First-principles data

Task: estimate the r²SCAN result for trigonal SrAl$_2$O(BO$_3$)$_2$ [P312] (remark: without LO-TO splitting).
Answer: maximum zone-center phonon frequency (no LO-TO splitting) 1289 cm-1

Q: What does r2SCANh give for rhombohedral InNbO$_3$ [R$\bar{3}$] (remark: without LO-TO splitting)?
A: The maximum zone-center phonon frequency (no LO-TO splitting) is 774 cm-1.

Task: estimate the r2SCANh result for triclinic Ba$_2$Ti$_2$NF$_9$ [P$\bar{1}$] (remark: without LO-TO splitting).
Answer: maximum zone-center phonon frequency (no LO-TO splitting) 1012 cm-1

Task: estimate the r2SCANh result for cubic Zn$_5$Si$_3$P$_6$Te$_2$ [I$\bar{4}$3m] (remark: without LO-TO splitting).
Answer: maximum zone-center phonon frequency (no LO-TO splitting) 465 cm-1

Q: What does r2SCAN+rVV10 give for orthorhombic SrB$_2$O$_4$ (strontium metaborate) [Pbcn] (remark: without LO-TO splitting)?
A: The maximum zone-center phonon frequency (no LO-TO splitting) is 1598 cm-1.

In experiments on BiNbO4 (Pnna), the highest zone-centre phonon is 894 cm⁻¹ (powder, Raman scattering at room temperature).
Q: What does HSE06 give for orthorhombic bismuth niobate (remark: without LO-TO splitting)?
A: The maximum zone-center phonon frequency (no LO-TO splitting) is 908 cm-1.

Task: estimate the r2SCANh result for In2TiO5 [Pnma] (remark: without LO-TO splitting).
Answer: maximum zone-center phonon frequency (no LO-TO splitting) 829 cm-1

Task: estimate the r²SCAN result for ScAlO3 [R3c] (remark: without LO-TO splitting).
Answer: maximum zone-center phonon frequency (no LO-TO splitting) 719 cm-1

Q: What does r2SCANh give for AgScS2 [Pnma] (remark: without LO-TO splitting)?
A: The maximum zone-center phonon frequency (no LO-TO splitting) is 363 cm-1.

Task: estimate the r²SCAN result for monoclinic HBO$_2$ (metaboric acid) [C2] (remark: without LO-TO splitting).
Answer: maximum zone-center phonon frequency (no LO-TO splitting) 3505 cm-1

Task: estimate the r²SCAN result for Na2Si2O5 [P21] (remark: without LO-TO splitting).
Answer: maximum zone-center phonon frequency (no LO-TO splitting) 1144 cm-1

Task: estimate the r²SCAN result for triclinic ZnAl$_3$GeN$_5$ [P1] (remark: without LO-TO splitting).
Answer: maximum zone-center phonon frequency (no LO-TO splitting) 762 cm-1

Task: estimate the r²SCAN result for tetragonal KNa$_2$PO$_4$ [P$\bar{4}$2$_1$c] (remark: without LO-TO splitting).
Answer: maximum zone-center phonon frequency (no LO-TO splitting) 1076 cm-1

Q: What does HSE06+D3 give for orthorhombic Bi$_2$S$_3$ (bismuth sulfide) [Pnma] (remark: without LO-TO splitting)?
A: The maximum zone-center phonon frequency (no LO-TO splitting) is 319 cm-1.

Task: estimate the r2SCANh result for MgGa6Al5Nb3O24 [Cm] (remark: without LO-TO splitting).
Answer: maximum zone-center phonon frequency (no LO-TO splitting) 866 cm-1

Task: estimate the r²SCAN result for FeTi6SbO16 [C2/m] (remark: without LO-TO splitting).
Answer: maximum zone-center phonon frequency (no LO-TO splitting) 804 cm-1